DFT results

When Sr3La3MgTe8 (space group R-3m) is calculated with r²SCAN+rVV10, the reflectance at a wavelength of 450 nm is 28 %, the reflectance at a wavelength of 550 nm is 23 %, the reflectance at a wavelength of 633 nm is 20 % and the reflectance at a wavelength of 650 nm is 19 %. We ran r²SCAN+U+rVV10 on C2H14CuF8N2O4V2 (space group P-1) and found that its mean F Bader volume is 13.8 Å3. We ran DFT-r2SCAN on BiInRuO6 (space group P-31c) and found that its bulk modulus B is 113 GPa. When NiSO4·H2O (space group C2/c) is calculated with r²SCAN+U, the modulus of elasticity in shear is 33.7 GPa, the tensile modulus is 86.9 GPa, the Poisson's coefficient ν is 0.29, the mass density is 3.34 g/cm3, the K is 63.4 GPa and the universal anisotropy index A^U is 0.89. In the lab, it shows a density of 3.357 g/cm³ (monoclinic, 293 K, X-ray density, powder X-ray diffraction) and a bulk modulus of 60 GPa (monoclinic kieserite type (alpha), high-pressure crystallography). We ran DFT-r2SCAN on Au7Zn5 (space group C2/m) and found that its mean atomic volume is 16.2 Å³ per atom. When YNbO2(SeO3)2 (space group Cmce) is calculated with DFT-HSE06, the calculated Eg (direct) is 3.86 eV and the calculated E_gap with SO coupling is 3.82 eV. We ran DFT-r2SCAN on SrPt2B (space group P6222) and found that its worst-axis ρ0λ is 31.9 ×10⁻¹⁶ Ω m². When Y5Ru2O12 (space group C2/m) is calculated with DFT-r2SCAN, the mean atomic volume is 13.0 Å³ per atom.